As3 B7 Sb4 in R3, under biaxial strain of -2.4% in the (0001) plane | r2SCAN meta-GGA | computed minimum direct band gap: 1.940 eV
Cd2 In1 O6 Sb1 in R3, +0.75% [0001] uniaxial strain | HSE06 hybrid DFT | computed minimum direct band gap: 2.375 eV | reciprocal of the direction-averaged inverse hole effective mass: 2.295 m_0 | strain energy E<sub>s</sub>: 0.280 meV/atom | tension-positive uniaxial stress: 1.131 GPa
As1 P2 Sr1 in P-1, same cell size and shape as BaAsP<sub>2</sub> | GW (G₀W₀@r2SCAN) | computed minimum direct band gap: 1.793 eV
C<sub>22</sub>H<sub>16</sub>N<sub>2</sub> in P2<sub>1</sub>/c | HSE06+D3 | computed minimum direct band gap: 2.956 eV
ordered MgGe<sub>0.5</sub>Si<sub>0.5</sub>N<sub>2</sub> in I-42m | DFT (PBEsol) | computed minimum direct band gap: 2.483 eV
Ga6S2OSe6 in Imm2, on the lattice of Al6S2OSe6 | HSE06 hybrid DFT | computed minimum direct band gap: 2.762 eV
Mg6 S5 Se1 in R3m | HSE06 hybrid DFT | computed minimum direct band gap: 3.856 eV
MoO<sub>3</sub>-II, under uniaxial strain of +3% in the [100] direction, other dimensions fixed | r2SCAN+rVV10 | computed minimum direct band gap: 3.448 eV; vs measured: MoO3 (orthorhombic alpha-MoO3, Pnma): smallest direct gap = 3.2 eV (nanostructure, diffuse reflectance spectroscopy)
Cu2ZnSiS4 in Pc, -4.5% biaxial strain in the (001) plane | GW (G₀W₀@r2SCAN) | computed minimum direct band gap: 2.565 eV; vs measured: unstrained Cu2ZnSiS4 (wurtz-stannite, Pmn21): smallest direct gap = 3.39 eV (single crystal, E perpendicular to c, extrapolated to 0 K, piezoreflectance)
C<sub>16</sub>H<sub>4</sub>Cl<sub>4</sub>N<sub>4</sub> in P-1, under an applied pressure of 4 GPa | HSE06+D3 | computed minimum direct band gap: 2.303 eV
Wadsley–Roth Nb<sub>12</sub>WO<sub>33</sub>, (100)-plane biaxial strain: +1%, cell clamped out of plane | AK13 | computed minimum direct band gap: 2.571 eV
Lu6 O12 Te1 in R-3 | HSE06 hybrid DFT | computed minimum direct band gap: 4.729 eV
Ca1 O2 Pb1 S2 Zn2 in P3m1 | vdW-DF-cx | computed minimum direct band gap: 2.393 eV
SrBi2PbO6 in R3 | DD-r2SCANH | computed minimum direct band gap: 3.435 eV | median optical transition energy: 7.176 eV
MgCd2Sn2O5 in Cm | HSE06 hybrid DFT | computed minimum direct band gap: 2.240 eV | reciprocal of the direction-averaged inverse hole effective mass: 1.151 m_0
Ga2 Se7 Si2 in C2/m | evGW0@r2SCAN | computed minimum direct band gap: 1.187 eV
F1 H1 Zn1 in Pmn2<sub>1</sub> | TASK | computed minimum direct band gap: 4.560 eV
B1 S1 in P-3m1 | HSE06+D3(BJ) | computed minimum direct band gap: 4.333 eV | median optical transition energy: 8.392 eV
wolframite InNbO<sub>4</sub>, under biaxial strain of +1% in the (001) plane | DD-RSH-CAM | computed minimum direct band gap: 5.982 eV
Kr in Fm-3m, under an applied pressure of 8 GPa | r2SCAN+D3(BJ) | computed minimum direct band gap: 8.704 eV; vs measured: Kr (solid, Fm-3m) at ambient pressure: band gap = 11.6 eV (single crystal)
ordered Al<sub>2</sub>Sn<sub>0.5</sub>Si<sub>0.5</sub>Se in I-4 | HSE06 hybrid DFT | computed minimum direct band gap: 1.763 eV | reciprocal of the direction-averaged inverse hole effective mass: 0.481 m_0
rock salt BaS in Fm-3m, under biaxial strain of +0.8% in the (111) plane | r2SCAN0 | computed minimum direct band gap: 4.107 eV; vs measured: unstrained BaS (NaCl type, Fm-3m): smallest direct gap = 3.94 eV (single crystal, 2 K, direct gap at X point)
Na2 Se4 Si1 Zn1 in I-4, under an applied pressure of 2 GPa | DD-RSH-CAM | computed minimum direct band gap: 3.673 eV
Cl2 O1 Se1 in P2<sub>1</sub>/m, under an applied pressure of 1 GPa | rev-vdW-DF2 | computed minimum direct band gap: 2.762 eV
ordered RhPSe<sub>0.75</sub>S<sub>0.25</sub> in R3 | GW (G₀W₀@PBEsol) | computed minimum direct band gap: 2.119 eV
ordered Ba<sub>0.5</sub>Sr<sub>0.5</sub>TiSn<sub>2</sub>O<sub>6</sub> in I4mm, under biaxial strain of -2% in the (001) plane | M06-2X | computed minimum direct band gap: 6.760 eV
C<sub>8</sub>H<sub>10</sub> in Pbca, under biaxial strain of -3% in the (100) plane | r2SCAN+D3(BJ) | computed minimum direct band gap: 6.020 eV
Zn3Al2S5Se in R3 | HSE06 hybrid DFT | computed minimum direct band gap: 3.464 eV | median optical transition energy: 7.666 eV
C<sub>11</sub>H<sub>13</sub>ClN<sub>2</sub>O in P-1, +1.5% [100] uniaxial strain | B3PW91 | computed minimum direct band gap: 4.574 eV
Br1 Cs1 F6 in R-3m | AM05 | computed minimum direct band gap: 3.742 eV
Cd1 Pb1 Se1 Te1 in P-4m2, same cell size and shape as HgCdSeTe | HSE06 hybrid DFT | computed minimum direct band gap: 0.939 eV
C<sub>10</sub>H<sub>10</sub>Cl<sub>4</sub>N<sub>2</sub>Pt in C2/m | DD-r2SCANH | computed minimum direct band gap: 3.198 eV